First-principles data

Q: What does r²SCAN give for Ti$_{9}$C$_{2}$N$_{4}$ in P-3c1?
A: The shear modulus is 122 GPa, the Young's modulus (Y) is 312 GPa, the Poisson's ratio (μ) is 0.27, the mass density is 4.97 g/cm³, the K is 230 GPa and the universal elastic anisotropy index is 0.15.

Q: What does r²SCAN give for Rh$_{2}$MnMg in P4/mmm?
A: The shear modulus is 75.2 GPa, the Young's modulus (Y) is 193 GPa, the Poisson's ratio (μ) is 0.28, the mass density is 8.29 g/cm³, the K is 148 GPa and the universal elastic anisotropy index is 0.61.

Q: What does r²SCAN give for AuRu$_{2}$Zr$_{3}$ in P4/mmm?
A: The shear modulus is 56.8 GPa, the Young's modulus (Y) is 153 GPa, the Poisson's ratio (μ) is 0.35, the mass density is 10.2 g/cm³, the K is 171 GPa and the universal elastic anisotropy index is 0.31.

Q: What does r2SCAN+rVV10 give for C9H15CoNO7P2 in No. 9?
A: The shear modulus is 13.0 GPa, the Young's modulus (Y) is 34.1 GPa, the Poisson's ratio (μ) is 0.31, the mass density is 1.97 g/cm³, the K is 27.9 GPa and the universal elastic anisotropy index is 1.7.

Q: What does r2SCAN+rVV10 give for ruthenium(III) bromide (RuBr$_{3}$) in P6$_{3}$/mcm?
A: The shear modulus is 10.6 GPa, the Young's modulus (Y) is 27.2 GPa, the Poisson's ratio (μ) is 0.28, the mass density is 5.43 g/cm³, the K is 18.2 GPa and the universal elastic anisotropy index is 2.4.
In the lab, it shows a density of 5.3 g/cm³ (hexagonal). In the lab, RuBr3 (alpha, rhombohedral honeycomb layered, R-3) shows a bulk modulus of 19.8 GPa (300 K, high-pressure synchrotron powder XRD).

Q: What does r²SCAN give for Y4NiSn8 in Pmm2?
A: The shear modulus is 40.4 GPa, the Young's modulus (Y) is 101 GPa, the Poisson's ratio (μ) is 0.25, the mass density is 6.97 g/cm³, the K is 66.6 GPa and the universal elastic anisotropy index is 0.27.

Task: estimate the r²SCAN result for Zr$_{2}$SrF$_{10}$ in C2/c.
Answer: shear modulus 19.7 GPa, Young's modulus (Y) 51.0 GPa, Poisson's ratio (μ) 0.30, mass density 3.97 g/cm³, K 41.6 GPa and universal elastic anisotropy index 2.9

Task: estimate the r2SCAN+rVV10 result for arsenic selenide (As$_{2}$Se$_{3}$) in Pnma.
Answer: shear modulus 10.1 GPa, Young's modulus (Y) 26.7 GPa, Poisson's ratio (μ) 0.32, mass density 5.15 g/cm³, K 21.3 GPa and universal elastic anisotropy index 8.0
Experiment gives As2Se3 (amorphous) a shear modulus of 6.87 GPa (glass, listed for glass transition range), a Poisson's ratio of 0.289 (ultrasonic sound velocity), a density of 4.6 g/cm³ and a bulk modulus of 14.37 GPa (298 K, adiabatic). Experiment gives As2Se3 (amorphous, glass) a Young's modulus of 18.3 GPa.

Task: estimate the r²SCAN result for InPt$_{7}$ in Fm-3m.
Answer: shear modulus 55.3 GPa, Young's modulus (Y) 154 GPa, Poisson's ratio (μ) 0.39, mass density 19.5 g/cm³, K 244 GPa and universal elastic anisotropy index 0.20

Q: What does r²SCAN give for double perovskite barium indium tantalate?
A: The shear modulus is 89.2 GPa, the Young's modulus (Y) is 226 GPa, the Poisson's ratio (μ) is 0.26, the mass density is 7.73 g/cm³, the K is 160 GPa and the universal elastic anisotropy index is 0.00.

Q: What does r²SCAN give for BiCaTeO$_{6}$ in P-31c?
A: The shear modulus is 43.9 GPa, the Young's modulus (Y) is 114 GPa, the Poisson's ratio (μ) is 0.29, the mass density is 6.08 g/cm³, the K is 80.1 GPa and the universal elastic anisotropy index is 0.66.

Q: What does r²SCAN give for Ag$_{5}$Pt$_{7}$ in Pmm2?
A: The shear modulus is 57.1 GPa, the Young's modulus (Y) is 155 GPa, the Poisson's ratio (μ) is 0.36, the mass density is 16.5 g/cm³, the K is 185 GPa and the universal elastic anisotropy index is 0.72.